Crystal; Space group; System; Functional; Remark; Result; lab value
L12 CoPt3; -; -1% biaxial strain in the (110) plane; r2SCAN; doubtful: the cells may be in different spin or electronic states, so their differences needn't come from the stated change; magnetic moment 0.77 μB/atom; unstrained Co0.25Pt0.75 (Pm-3m): saturation moment per atom = 0.61 μB
La2Rh4FeSb3; P-4m2, tetragonal; -; HSE03; -; magnetic moment 0.28 μB/atom; -
ilmenite-type calcium metastannate; -; +2.25% shear strain between [0001] and [1-100]; HSE06; -; "mean distance to the nearest neighbour 2.097 Å; shortest distance from Ca to its first shell of neighbours 2.280 Å; longest distance from Ca to its first shell of neighbours 2.508 Å"; -
TaW6Al; R-3m, rhombohedral; -; MS1; -; volume 15.8 Å³/atom; -
ordered GaAs0.4Sb0.6; I-4m2, tetragonal; -; GAM; -; volume 28.8 Å³/atom; -
Pb3Ge2SSe4; R3m, rhombohedral; -; r2SCAN; -; hole mass (harmonic mean over directions) 0.177 m_e; -
RhNiCu3Al5; P4mm, tetragonal; -; AM05; -; density of states within about 0.2 eV of the Fermi level 0.314 states/eV per atom; -
orthorhombic BeSiN2; Pna21; +1.5% biaxial strain in the (001) plane, other dimensions held; PBEsol; -; electron effective mass 0.48 m_e; -